Computed values

compound; space group; system; observed; functional; volume [Å³ per atom]
Ti-Al-Bi compound Ti5Al3Bi; #139; -; -; DFT (r2SCAN); 17.5
sodium gallium telluride NaGaTe2; #1; no spin; -; DFT (r2SCAN); 33.0
Ta-Ir-Sn compound TaIrSn; #216; -; -; r2SCAN+rVV10; 19.6
strontium mercury oxide SrHgO2; #166; -; SrHgO2 (P3221): volume 20.14 Å³/atom (diffraction); hybrid DFT (HSE06); 20.4